{"compound": "gamma-TeO2", "method": "DFT-LDA", "hole mass (harmonic mean over directions) [m_e]": 3.754}
{"compound": "Bi2O2Se", "space_group": "I4/mmm, No. 139", "system": "under uniaxial strain of +1.5% in the [100] direction", "observed": "unstrained Bi2O2Se (I4/mmm): hole mass 0.3 m_e (single crystal, transverse, ARPES)", "method": "OFR2", "hole mass (harmonic mean over directions) [m_e]": 0.515}
{"compound": "PNO", "space_group": "Cc, No. 9", "method": "r2SCAN meta-GGA", "hole mass (harmonic mean over directions) [m_e]": 1.325, "shear modulus (Hill average) [GPa]": 58.50, "Young's modulus (Hill average) [GPa]": 131.8, "Poisson's ratio (Hill average)": 0.126, "longitudinal speed of sound in a polycrystal [km/s]": 7.120}
{"compound": "rock-salt NaCl", "space_group": "Fm-3m", "method": "DFT-LDA", "hole mass (harmonic mean over directions) [m_e]": 1.114}
{"compound": "InSe", "space_group": "C2/m, No. 12", "system": "-1% biaxial strain parallel to (100)", "observed": "unstrained InSe (hexagonal): hole mass 0.5 m_e (in the basal plane)", "method": "optPBE-vdW", "hole mass (harmonic mean over directions) [m_e]": 0.298, "energy relative to the unstrained cell [meV/atom]": 0.831, "mean in-plane stress, positive in tension [GPa]": -0.445}
{"compound": "C12H24N2S2", "space_group": "P-1, No. 2", "system": "external pressure of 1.5 GPa", "method": "rVV10", "hole mass (harmonic mean over directions) [m_e]": 7.138}
{"compound": "Pb8S3Se4Te", "space_group": "P4/mmm", "method": "r2SCAN meta-GGA", "hole mass (harmonic mean over directions) [m_e]": 0.183}
{"compound": "ZrSb2O6F2", "space_group": "P-3m1, No. 164", "method": "mBJ", "hole mass (harmonic mean over directions) [m_e]": 3.211}
{"compound": "Ge2ZrF8", "space_group": "C2/m, No. 12", "method": "rev-vdW-DF2", "hole mass (harmonic mean over directions) [m_e]": 1.543}
{"compound": "Sc2S3", "space_group": "Fddd, No. 70", "system": "under uniaxial strain of +0.8% in the [001] direction", "method": "DFT (PBEsol)", "hole mass (harmonic mean over directions) [m_e]": 0.481, "energy relative to the unstrained cell [meV/atom]": 0.437, "uniaxial stress, positive in tension [GPa]": 0.851}
{"compound": "monoclinic L-histidine (C6H9N3O2)", "method": "DFT-LDA", "hole mass (harmonic mean over directions) [m_e]": 3.266}
{"compound": "InSnS3", "space_group": "C2/m, No. 12", "method": "r2SCAN+D3(BJ)", "hole mass (harmonic mean over directions) [m_e]": 0.749}
{"compound": "ScSb3S3Te3", "space_group": "Pm, No. 6", "method": "r2SCAN+D3(BJ)", "hole mass (harmonic mean over directions) [m_e]": 0.188}
{"compound": "Cd5Hg2S6Se", "space_group": "R3m, No. 160", "method": "AK13", "hole mass (harmonic mean over directions) [m_e]": 0.506}
{"compound": "La2WO6", "space_group": "Pmn21, No. 31", "system": "biaxially strained by -2.25% in the (001) plane, cell otherwise fixed", "method": "DFT (PBEsol)", "remark": "doubtful", "hole mass (harmonic mean over directions) [m_e]": 2.214}
{"compound": "InAlPSb", "space_group": "P-4m2", "method": "TASK", "hole mass (harmonic mean over directions) [m_e]": 0.220}
{"compound": "InGa5P6", "space_group": "Pmm2, No. 25", "method": "r2SCAN meta-GGA", "hole mass (harmonic mean over directions) [m_e]": 0.271}
{"compound": "GeH3Cl", "space_group": "Cmc21, No. 36", "system": "external pressure of 4 GPa", "method": "GLLB-SC", "remark": "doubtful", "hole mass (harmonic mean over directions) [m_e]": 1.096}
{"compound": "AgSc4AlSe8", "space_group": "P-42m", "system": "-2.4% uniaxial strain along [100]", "method": "OFR2", "hole mass (harmonic mean over directions) [m_e]": 1.238}
{"compound": "Cu3AgNb4O12", "space_group": "P1, No. 1", "method": "rMS-RPBEl", "remark": "doubtful", "hole mass (harmonic mean over directions) [m_e]": 2.488}
{"compound": "C16H4Br4N4", "space_group": "P-1, No. 2", "method": "DFT-LDA", "remark": "doubtful", "hole mass (harmonic mean over directions) [m_e]": 1.114}
{"compound": "ordered Mg0.5Cd0.25Hg0.25Te", "space_group": "I-4, No. 82", "system": "-1.5% biaxial strain parallel to (001)", "method": "GLLB-SC", "hole mass (harmonic mean over directions) [m_e]": 0.347}
{"compound": "Sn2HfO4", "space_group": "P42/mbc, No. 135", "method": "r2SCAN+D3(BJ)-ATM", "hole mass (harmonic mean over directions) [m_e]": 1.534}
{"compound": "BP", "space_group": "P63/mmc, No. 194", "system": "biaxially strained by +1.5% in the (0001) plane, cell otherwise fixed", "method": "HLE17", "hole mass (harmonic mean over directions) [m_e]": 0.563}
{"compound": "MgCu2In2S5", "space_group": "Cc, No. 9", "method": "r2SCAN meta-GGA", "hole mass (harmonic mean over directions) [m_e]": 0.718, "energy relative to the Cm order [meV/atom]": -1.247}
{"compound": "RbIBr2", "space_group": "R-3m, No. 166", "system": "under uniaxial strain of -1.2% in the [0001] direction", "method": "DFT (PBEsol)", "hole mass (harmonic mean over directions) [m_e]": 1.846, "energy relative to the unstrained cell [meV/atom]": 0.191, "uniaxial stress, positive in tension [GPa]": -0.096}
{"compound": "Li7TaO6", "space_group": "R3, No. 146", "system": "+0.5% biaxial strain parallel to (10-10)", "method": "r2SCAN-L", "hole mass (harmonic mean over directions) [m_e]": 1.270}
{"compound": "Al2SiO5", "space_group": "Pnnm, No. 58", "system": "external pressure of 8 GPa", "method": "r2SCAN meta-GGA", "hole mass (harmonic mean over directions) [m_e]": 3.251, "median energy of the optical transitions [eV]": 14.41}
{"compound": "SeS", "space_group": "P1, No. 1", "method": "DFT-LDA", "remark": "doubtful", "hole mass (harmonic mean over directions) [m_e]": 0.799}
{"compound": "Ar", "space_group": "Fm-3m", "system": "at 4.5 GPa", "method": "rVV10", "remark": "doubtful", "hole mass (harmonic mean over directions) [m_e]": 1.458}
{"compound": "wurtzite ZnS", "space_group": "P63mc", "system": "+2.4% shear strain between [1-100] and [11-20]", "observed": "unstrained ZnS (P63mc): hole mass 0.49 m_e (in the basal plane, top)", "method": "r2SCAN+D3(BJ)", "hole mass (harmonic mean over directions) [m_e]": 0.515, "energy relative to the unstrained cell [meV/atom]": 1.215, "shear stress [GPa]": 0.846}
{"compound": "GaVO4", "space_group": "C2/m, No. 12", "method": "r2SCAN meta-GGA", "hole mass (harmonic mean over directions) [m_e]": 2.140}